Calculated properties

tantalum molybdenum oxide (TaMoO4) (I4_1md)
functional: r2SCAN meta-GGA
formation energy: -2.48 eV per atom

Cd3Ga2GeO8 (Cm), neutral Cd vacancy (site 2 of 3), 28-atom cell, from the pure elements
functional: SevenNet-l3i5 (machine-learned potential)
formation energy: 3.50 eV

Mg-Pt-Ag compound Mg6Pt2Ag (P-3m1), (10-10)-oriented surface, 8.0 Å thick layer
functional: HSE06 hybrid DFT
remark: doubtful
density of states within about 0.2 eV of the Fermi level: 0.312 states/eV per atom

Ta-Al compound Ta6Al7 (R-3m), (10-11)-oriented surface, 4.4 Å thick layer
functional: PET-OMat-S (machine-learned potential)
surface energy: 1.97 J/m²

Zr-Ir-Ga compound ZrIrGa2 (Cmcm), (001)-oriented surface, 12.8 Å thick layer
functional: r2SCAN+rVV10
work function: 4.39 eV

francium sodium rhodium fluoride (Fr2NaRhF6) (Fm-3m), Cl_F center, 1 out of 18
functional: HSE06 hybrid DFT
theoretical widest gap near the Fermi level: 3.970 eV
theoretical gap between filled and empty levels: 3.970 eV

CsBeCl3 (C2/m), I substituting for Cl (3-fold site), 1 in 18
functional: r2SCAN meta-GGA
substitution energy: 1.32 eV

CoNiW2P4 (P-3m1)
functional: PET-OMat-S (machine-learned potential)
shear modulus (Hill average): 105.8 GPa
Young's modulus (Hill average): 267.8 GPa
elastic constant C11: 296.2 GPa
elastic constant C12: 109.6 GPa
elastic constant C13: 146.8 GPa
elastic constant C33: 319.2 GPa

AlCu2BS4 (I-4)
functional: HSE06 hybrid DFT
lattice constant a: 5.167 Å
lattice constant c: 9.806 Å
density: 3.719 g/cm³
mean distance to the nearest neighbour: 2.074 Å
shortest distance between two atoms: 1.939 Å

(10-10) Ti3Hf3GeSi2 surface (P-62m), 6.0 Å thick layer
functional: HSE06 hybrid DFT
density of states within about 0.2 eV of the Fermi level: 0.825 states/eV per atom

cobalt vanadium oxide (CoVO4) (Cmcm), (100)-oriented surface, 8.1 Å thick layer
functional: HISS
ionization potential: 7.85 eV

lanthanum gold arsenide (LaAuAs) (P3m1), V_La× center, 27 atoms per supercell
functional: HSE06 hybrid DFT
density of states within about 0.4 eV of the Fermi level: 0.342 states/eV per atom

magnesium copper tin selenide (MgCu2SnSe4) (Pmn2_1)
functional: HSE06 hybrid DFT
theoretical band gap: 1.06 eV

nickel platinum aluminum silicide (Ni2Pt2Al3Si5) (Fmm2)
functional: DFT (PBEsol)
energy of mixing from NiPtAl4 and NiPtSi4 in the P4/mmm structure: -100.6 meV/atom

rubidium magnesium iridium chloride (RbMgIrCl6) (P312), F_i× center, 27 atoms per supercell
functional: r2SCAN meta-GGA
largest shift of a host atom: 2.417 Å

Ir-Rh compound Ir3Rh (Pm-3m), (111)-oriented surface, 17.6 Å thick layer
functional: HSE06 hybrid DFT
remark: doubtful: it includes the strain energy of another functional's geometry
surface energy: 2.65 J/m²

TiNbCN (P-6m2)
functional: r2SCAN meta-GGA
lattice constant a: 3.617 Å
lattice constant c: 12.95 Å

Hf6CN5 (P2/m), O_i× center, 24 atoms per supercell
functional: OFR2
density of states within about 0.4 eV of the Fermi level: 0.198 states/eV per atom

Pd-In compound Pd2In3 (P-3m1)
functional: WC
density of states within about 0.4 eV of the Fermi level: 0.292 states/eV per atom

Au-Sn compound Au5Sn (R32)
functional: r2SCAN meta-GGA
lattice constant a: 5.114 Å
lattice constant c: 14.62 Å
measured: a = 5.092, c = 14.333 Å (diffraction)

W2SnS4Se2 (P1)
functional: HSE06 hybrid DFT
theoretical band gap: 0.68 eV

InSiTe3 (P-31m), Tl_Si center, 25% Tl-doped
functional: r2SCAN+D3(BJ)
remark: doubtful: the moment doesn't fit the electron count, so bands are partly filled on this k-mesh
net spin moment of the cell: 0.556 μB
largest spin moment on one atom: 0.064 μB

VS2N3Cl2 (P-1)
functional: r2SCAN meta-GGA
remark: doubtful: it includes the strain energy of another functional's geometry
formation energy: -0.39 eV per atom

(11-20) Ga3InP3Sb surface (P3m1), 6.0 Å thick layer
functional: r2SCAN meta-GGA
surface energy: 0.61 J/m²